Computed values

formula; symmetry; case; functional; remark; result; experimental value
Sr2LaTaO6; C2/m; -3% biaxial strain in the (001) plane; HSE06+BSE; doubtful; "binding energy of the lowest direct exciton 0.592 eV; refractive index at 589 nm with excitons 2.146"; -
Mg2Cd3Se3Te2; R3m; -1.5% biaxial strain in the (10-10) plane; r2SCAN; -; "hole mass (harmonic mean over directions) 0.349 m_e; energy relative to the unstrained cell 3.084 meV/atom; mean in-plane stress, positive in tension -1.010 GPa"; -
Hg2SeTe; P-4m2; P-4m2 order with 67% unlike pairs; TM; -; calculated band gap 0.0 eV; -
SrCaSnPbTe4; P2/m; -; PBEsol; -; lowest optical phonon at the zone centre (negative if imaginary) 36.28 cm⁻¹; -
SrMg2Zn2; I4/mmm; -; PBEsol; -; calculated band gap 0.0 eV; -
YBO2Se; Cmc21; +2.4% uniaxial strain along [010]; SG4; -; volume 19 Å³/atom; -
TlPbBr3; R-3c; -; HSE06; -; formation energy -1.0 eV/atom; -
HfTaO4; P4/nmm; -; PBEsol; -; density of states within about 0.4 eV of the Fermi level 0.657 states/eV per atom; -
r-BN; R3m; +1.5% shear strain between [1-100] and [11-20]; vdW-DF-C09; doubtful; hole mass (harmonic mean over directions) 0.909 m_e; -
MgCl2; -; sheet, -0.5% biaxial strain in its plane; HSE12s; -; electron effective mass 0.41 m_e; -
CsRbPdSi2; P3m1; -; HSE06; -; electron effective mass 0.38 m_e; -
SnPtS4; P-4m2; -; r2SCAN; -; volume 22 Å³/atom; -
α-GeSe; Pnma; +1.5% uniaxial strain along [010]; r2SCAN; -; electron effective mass 0.25 m_e; -
MgMn3SSe3; P3m1; -; WC; doubtful: it includes the strain energy of another functional's geometry; formation energy -0.5 eV/atom; -
U3O8; Cmmm; started as C222; r2SCAN; -; volume 15 Å³/atom; U3O8 (C222): volume 15.08 Å³/atom (diffraction)
Lu2Cu2SrPbS6; Amm2; -0.75% uniaxial strain along [100]; HISS; -; "calculated smallest direct gap 3.129 eV; hole mass (harmonic mean over directions) 1.658 m_e"; -